First-principles data

Task: estimate the optB88-vdW result for monoclinic Ta₂Mo₂SeTe₇ [Pm] (biaxial ε∥ = +2.25%, (001) plane).
Answer: electronic density of states near the Fermi level (within about 0.4 eV) 0.483 states/eV per atom

Q: What does MACE-MPA-0 (machine-learned potential) give for monoclinic FeNiO₂ [C2/m] (remark: doubtful: it relaxed to a cell whose proportions differ from the given one's by over 8%)?
A: The average volume per atom is 10.2 Å^3/atom.

Task: estimate the DFT (r2SCAN) result for monoclinic Nb₃Te₅Se [Cm].
Answer: average volume per atom 25.5 Å^3/atom

Task: estimate the DFT (PBE) result for CrSi [Pm-3m].
Answer: average volume per atom 12.0 Å^3/atom
As measured, CrSi (P213) has a volume of 12.33 Å³/atom (diffraction).